[HSE06] F3 In2 P3 Sc2 in No. 5, under uniaxial strain of +3% in the [010] direction: unit-cell parameter a = 11.53 Å, lattice constant b = 6.098 Å, cell length c = 6.766 Å, crystallographic density Dx = 3.782 g/cc, mean nearest-neighbour distance = 2.266 Å, d_min(P–first shell) = 2.450 Å
[rVV10] C6H8B2O4 in No. 2: unit-cell parameter a = 4.939 Å, lattice constant b = 5.224 Å, cell length c = 7.274 Å, crystallographic density Dx = 1.553 g/cc, mean nearest-neighbour distance = 1.113 Å [experimental value: a = 4.989, b = 5.305, c = 7.368 Å (293 K, X-ray diffraction, on the paper's own axes)]
[r2SCAN] C1 In2 La6 in No. 225, external pressure of 6 GPa: unit-cell parameter a = 9.905 Å, crystallographic density Dx = 7.348 g/cc, mean nearest-neighbour distance = 2.707 Å, d_min(C–first shell) = 2.480 Å, longest C–neighbour distance in the first coordination sphere = 2.480 Å, volumetric strain = -12.23 %
[r2SCAN] Ag1 O8 P2 Rh1 in No. 12, (001) in-plane biaxial strain of +3%: unit-cell parameter a = 8.207 Å, lattice constant b = 5.364 Å, cell length c = 6.777 Å, crystallographic density Dx = 4.474 g/cc, mean nearest-neighbour distance = 1.619 Å, d_min(O–first shell) = 1.506 Å
[PBEsol] Li3 O4 U1 in No. 139: unit-cell parameter a = 4.442 Å, cell length c = 8.377 Å, crystallographic density Dx = 6.486 g/cc, mean nearest-neighbour distance = 2.071 Å
[HSE06] Cu1 In1 Te2 in No. 122, (001) in-plane biaxial strain of -1%: unit-cell parameter a = 6.185 Å, cell length c = 12.65 Å, crystallographic density Dx = 5.950 g/cc, mean nearest-neighbour distance = 2.651 Å, d_min(Cu–first shell) = 2.600 Å, longest Cu–neighbour distance in the first coordination sphere = 2.600 Å [experimental value: unstrained Cu1 In1 Te2 (chalcopyrite, I-42d): a = 6.179, c = 12.365 Å (298 K), density = 6.1 g/cm³]
[r2SCAN] Rb4Al5In in Imm2: unit-cell parameter a = 6.411 Å, lattice constant b = 15.88 Å, cell length c = 6.532 Å, crystallographic density Dx = 2.955 g/cc, mean nearest-neighbour distance = 3.051 Å, d_min(In–first shell) = 2.723 Å
[PBEsol] Hf4FeCu3 in Pmmm, +0.8% biaxial strain in the (001) plane: unit-cell parameter a = 3.139 Å, lattice constant b = 4.567 Å, cell length c = 8.948 Å, crystallographic density Dx = 12.43 g/cc, mean nearest-neighbour distance = 2.699 Å, d_min(Cu–first shell) = 2.710 Å
[r2SCAN] Cd1 Pb5 Se8 Sn2 in No. 8: unit-cell parameter a = 28.10 Å, lattice constant b = 4.302 Å, cell length c = 7.494 Å, crystallographic density Dx = 7.424 g/cc, mean nearest-neighbour distance = 2.957 Å, β angle of the conventional unit cell = 94.93 deg
[r2SCAN] Ni6 Pd1 W1 in No. 123: unit-cell parameter a = 3.598 Å, cell length c = 7.178 Å, crystallographic density Dx = 11.48 g/cc, mean nearest-neighbour distance = 2.508 Å
[PBEsol] HfSn3O8 in Cmmm, -1.5% biaxial strain in the (100) plane: unit-cell parameter a = 6.804 Å, lattice constant b = 6.678 Å, cell length c = 6.331 Å, crystallographic density Dx = 7.649 g/cc, mean nearest-neighbour distance = 2.048 Å, d_min(Hf–first shell) = 2.041 Å
[r2SCAN] Pt5 Sn2 in No. 123, under uniaxial strain of +1% in the [110] direction: unit-cell parameter a = 4.039 Å, cell length c = 7.557 Å, crystallographic density Dx = 16.34 g/cc, mean nearest-neighbour distance = 2.739 Å, d_min(Sn–first shell) = 2.704 Å, longest Sn–neighbour distance in the first coordination sphere = 2.871 Å
[HSE06+D3] C2H7N3O2 in No. 2, external pressure of 2 GPa: unit-cell parameter a = 4.137 Å, lattice constant b = 6.195 Å, cell length c = 8.275 Å, crystallographic density Dx = 1.725 g/cc, mean nearest-neighbour distance = 1.123 Å, d_min(N–first shell) = 1.028 Å [experimental value: C2H7N3O2 (P-1): a = 4.345, b = 6.295, c = 8.543 Å (single crystal, 293 K, single-crystal X-ray diffraction, on the paper's own axes)]
[r2SCAN] Cu6 Pb1 in No. 166: unit-cell parameter a = 4.102 Å, cell length c = 19.99 Å, crystallographic density Dx = 10.07 g/cc, mean nearest-neighbour distance = 2.459 Å
[r2SCAN] Au1 Sn2 in No. 61: unit-cell parameter a = 6.959 Å, lattice constant b = 7.065 Å, cell length c = 12.05 Å, crystallographic density Dx = 9.740 g/cc, mean nearest-neighbour distance = 2.760 Å [experimental value: a = 6.909, b = 7.037, c = 11.789 Å (diffraction, on the paper's own axes), density = 10.168 g/cm³ (296.9 K, specific gravity of alloy at this composition)]
[r2SCAN] K4OBr2 in I4/mmm, +3% uniaxial strain along [110]: unit-cell parameter a = 5.192 Å, cell length c = 16.46 Å, crystallographic density Dx = 2.488 g/cc, mean nearest-neighbour distance = 2.783 Å, d_min(Br–first shell) = 3.321 Å, longest Br–neighbour distance in the first coordination sphere = 3.753 Å [experimental value: unstrained K4OBr2 (anti-K2NiF4 type, I4/mmm): a = 5.145, c = 16.527 Å]
[r2SCAN] Ta2Cr3Fe in R-3m: unit-cell parameter a = 4.794 Å, cell length c = 12.26 Å, crystallographic density Dx = 11.71 g/cc, mean nearest-neighbour distance = 2.550 Å
[r2SCAN] Pt3 V2 Zn1 in No. 123: unit-cell parameter a = 2.730 Å, cell length c = 11.36 Å, crystallographic density Dx = 14.76 g/cc, mean nearest-neighbour distance = 2.685 Å
[r2SCAN] Ga1 In3 P3 Sb1 in No. 8, under uniaxial strain of +3% in the [010] direction: unit-cell parameter a = 13.89 Å, lattice constant b = 4.326 Å, cell length c = 7.240 Å, crystallographic density Dx = 4.882 g/cc, mean nearest-neighbour distance = 2.523 Å, d_min(P–first shell) = 2.384 Å
[r2SCAN] Mo4 W5 in No. 12, (001) in-plane biaxial strain of -3%: unit-cell parameter a = 9.200 Å, lattice constant b = 4.342 Å, cell length c = 8.248 Å, crystallographic density Dx = 15.73 g/cc, mean nearest-neighbour distance = 2.658 Å, d_min(Mo–first shell) = 2.654 Å
[r2SCAN] C2 N2 Nb1 Ti3 in No. 160, under uniaxial strain of -1.5% in the [11-20] direction: unit-cell parameter a = 3.055 Å, cell length c = 30.09 Å, crystallographic density Dx = 5.965 g/cc, mean nearest-neighbour distance = 2.131 Å, d_min(Nb–first shell) = 2.176 Å, longest Nb–neighbour distance in the first coordination sphere = 2.233 Å
[r2SCAN] In1 N1 Ti2 in No. 194, under uniaxial strain of -2.4% in the [1-100] direction: unit-cell parameter a = 3.021 Å, cell length c = 14.14 Å, crystallographic density Dx = 6.580 g/cc, mean nearest-neighbour distance = 2.299 Å, d_min(In–first shell) = 2.972 Å, longest In–neighbour distance in the first coordination sphere = 3.085 Å [experimental value: unstrained In1 N1 Ti2 (hexagonal, P63/mmc): a = 3.07, c = 13.97 Å, density = 6.54 g/cm³ (X-ray density)]
[HSE06+D3] C6H18SSi2 in No. 15, external pressure of 2 GPa: unit-cell parameter a = 17.82 Å, lattice constant b = 5.309 Å, cell length c = 10.95 Å, crystallographic density Dx = 1.272 g/cc, mean nearest-neighbour distance = 1.185 Å, d_min(H–first shell) = 1.088 Å
[HSE06] Mg6SeS2Te3 in P31m, -0.5% biaxial strain in the (0001) plane: unit-cell parameter a = 7.446 Å, cell length c = 7.054 Å, crystallographic density Dx = 3.293 g/cc, mean nearest-neighbour distance = 2.555 Å, d_min(Te–first shell) = 2.719 Å, longest Te–neighbour distance in the first coordination sphere = 2.800 Å
[PBEsol] Al6 Co8 Ga1 In1 in No. 69: unit-cell parameter a = 5.729 Å, lattice constant b = 8.105 Å, cell length c = 16.16 Å, crystallographic density Dx = 7.238 g/cc, mean nearest-neighbour distance = 2.446 Å
[r2SCAN] Cd3HgSe4 in Pm: unit-cell parameter a = 7.104 Å, lattice constant b = 4.355 Å, cell length c = 7.531 Å, crystallographic density Dx = 6.084 g/cc, mean nearest-neighbour distance = 2.660 Å, β angle of the conventional unit cell = 90.01 deg
[PBEsol] Al1 In1 Zn1 Zr1 in No. 47: unit-cell parameter a = 4.109 Å, lattice constant b = 4.145 Å, cell length c = 4.225 Å, crystallographic density Dx = 6.887 g/cc, mean nearest-neighbour distance = 2.918 Å
[r2SCAN] Nb3WO6 in R3: unit-cell parameter a = 4.860 Å, cell length c = 16.60 Å, crystallographic density Dx = 8.197 g/cc, mean nearest-neighbour distance = 2.097 Å
[r2SCAN] C4 V2 W1 Zr1 in No. 12: unit-cell parameter a = 10.08 Å, lattice constant b = 3.062 Å, cell length c = 5.415 Å, crystallographic density Dx = 8.579 g/cc, mean nearest-neighbour distance = 2.091 Å, β angle of the conventional unit cell = 99.98 deg
[HSE06] SnPb2TeO4Br2 in Amm2, +1.2% biaxial strain in the (100) plane: unit-cell parameter a = 5.521 Å, lattice constant b = 5.742 Å, cell length c = 13.16 Å, crystallographic density Dx = 7.041 g/cc, mean nearest-neighbour distance = 2.382 Å, d_min(Te–first shell) = 1.994 Å
[PBEsol] Bi1 In1 Mg1 Sn1 in No. 99: unit-cell parameter a = 3.328 Å, cell length c = 9.449 Å, crystallographic density Dx = 7.405 g/cc, mean nearest-neighbour distance = 3.215 Å
[PBEsol] Al1 Ir1 U1 in No. 189: unit-cell parameter a = 6.795 Å, cell length c = 4.085 Å, crystallographic density Dx = 13.94 g/cc, mean nearest-neighbour distance = 2.704 Å [experimental value: a = 6.958 Å (295 K)]